First-principles data

Fe4Ge2Yb (space group P4_2/mnm)
functional: DFT-HSE06
remark: doubtful: it includes the strain energy of another functional's geometry
formation energy per atom: 0.07 eV atom⁻¹

Ga2InLa4 (space group R-3m)
functional: DFT-HSE06
DOS within ~0.4 eV of EF: 0.770 states/eV per atom

Cs3O2S2V(100) surface (space group Imm2), 13.0 Å thick layer
functional: HISS
remark: doubtful: it includes the strain energy of another functional's geometry
E_surf: 0.02 J m⁻²

Hf2WTiO8 (space group Pm), Nb substituting for Hf (site 1 of 2), 1 in 4
functional: N12
remark: doubtful: it includes the strain energy of another functional's geometry
substitution energy: 2.99 eV

Mg3ScY2 (space group P4/mmm)
functional: DFT-PBEsol
formation energy per atom: -0.07 eV atom⁻¹

Al3PtY4 (space group Pmm2), neutral Al on the Pt site (Al_Pt), relative to the pure elements, supercell of 32 atoms
functional: r²SCAN+SOC
remark: doubtful: it includes the strain energy of another functional's geometry
E_form: 1.83 eV

CaGe4Mg2SrZn2 (space group C222)
functional: PET-OMAD-S (machine-learned potential)
Voigt–Reuss–Hill shear modulus: 27.54 GPa
Young's modulus (Voigt–Reuss–Hill average): 70.58 GPa
maximum phonon frequency at Γ (simulation cell): 280.4 cm⁻¹
energy relative to the composition-weighted average of SrMgZnGe2 and CaMgZnGe2 in their I-4m2 forms: 2.533 meV/atom
VRH Poisson's ratio: 0.281
polycrystalline longitudinal elastic wave velocity vl: 4.341 km/s

Co3Fe13 (space group P4/mmm), neutral Fe on the Co site (Fe_Co) (site 3 of 3), simulation box of 32 atoms
functional: DFT-r2SCAN
DOS within ~0.4 eV of EF: 0.609 states/eV per atom
degree of spin polarisation around EF: -52.28 %
net magnetic moment of the simulation cell (spin only): 80.14 μB
largest local spin magnetic moment μ_spin: 2.850 μB

NbTa3W4 (space group Pmmm), neutral Ta monovacancy (V_Ta) (site 2 of 2), simulation box of 32 atoms
functional: HSE03
DOS within ~0.4 eV of EF: 0.696 states/eV per atom

Ca3PtAl3Sn2 (space group P-62m), (10-10) surface, 12.5 Å film
functional: DFT-r2SCAN
mean distance to the closest neighbouring atom: 2.820 angstrom
film thickness t from the outermost nuclear positions: 11.41 angstrom
shortest interatomic distance: 2.649 angstrom

Mn4NbW (space group F-43m), substitutional Zr on the W site (Zr_W), 1-in-4 replacement
functional: DFT-HSE06
DOS within ~0.4 eV of EF: 0.518 states/eV per atom
degree of spin polarisation around EF: 40.75 %
largest local spin magnetic moment μ_spin: 3.916 μB

Ag2Au7In2(110) surface (space group C2/m), 18.6 Å thick layer
functional: DFT-r2SCAN
E_surf: 0.88 J m⁻²

UHg2 (space group P6/mmm), (10-10) surface, 17.6 Å film
functional: WC
net magnetic moment μ: 1.11 μB per atom

FeSi-type AlPd, substitutional Au on the Pd site (Au_Pd), 1-in-16 replacement
functional: DFT-PBEsol
DOS within ~0.4 eV of EF: 0.211 states/eV per atom

Ni2PdSc (space group P4/mmm), substitutional Cu on the Pd site (Cu_Pd), 1-in-8 replacement
functional: DFT-r2SCAN
remark: doubtful
net magnetic moment of the simulation cell (spin only): 3.877 μB

PdBr3 (space group C2/m), sheet, 1 layer
functional: HSE06+D3(BJ)
remark: doubtful: it includes the strain energy of another functional's geometry
formation energy per atom: -0.32 eV atom⁻¹

NbSn2(100) surface (space group I4/mmm), 5.4 Å thick layer
functional: r²SCAN+SOC
calculated energy gap: 0.00 eV
expt.: bulk NbSn2 (Fddd): band gap 0 eV (a metal, no gap)

RbHS (space group R3m), K substituting for Rb, 1 in 12
functional: DFT-HSE06
calculated widest band gap in the vicinity of the Fermi level: 4.273 eV
calculated energy of the lowest unoccupied state relative to the highest occupied state: 4.273 eV

CdMgTe2 (space group Pmc2_1), substitutional Bi on the Mg site (Bi_Mg), 1-in-8 replacement
functional: DFT-HSE06
calculated widest band gap in the vicinity of the Fermi level: 1.026 eV
calculated energy of the lowest unoccupied state relative to the highest occupied state: 0.922 eV
net magnetic moment of the simulation cell (spin only): 1 μB
largest local spin magnetic moment μ_spin: 0.431 μB

Al6PdSr2Zn (space group R-3), substitutional Si on the Al site (Si_Al), 1-in-24 replacement
functional: DFT-r2SCAN
unit cell dimension a: 6.591 angstrom
lattice parameter c: 17.38 angstrom
doped-site bond distance d_avg, averaged over the 7 nearest neighbours: 2.692 angstrom
ΔV_atom/V_atom: -0.374 %

CuHfSn (space group P31m), substitutional Zn on the Cu site (Zn_Cu), 1-in-9 replacement
functional: PET-MAD-S 1.6 (machine-learned potential)
substitution energy: 0.35 eV

S5Se5Sn3Zr2 (space group Cm)
functional: DFT (LDA)
remark: doubtful: it includes the strain energy of another functional's geometry
formation energy per atom: -0.80 eV atom⁻¹

Cd5InHg2Zn4S12 (space group Cm), close pair
functional: vdW-DF-cx
remark: doubtful: it includes the strain energy of another functional's geometry
E(pair) − E(isolated defects): 0.090 eV

GeMn3 (space group Pm-3n)
functional: DFT-PBEsol
elastic tensor component C44: 75.06 GPa
largest local spin magnetic moment μ_spin: 0.738 μB
VRH Poisson's ratio: 0.344
polycrystalline longitudinal elastic wave velocity vl: 6.336 km/s
shear sound speed (polycrystalline): 3.089 km/s
θD from the mean sound velocity: 462.4 K
expt.: GeMn3 (hexagonal, P63/mmc): ordered moment 2 μB (for Mn, neutron diffraction)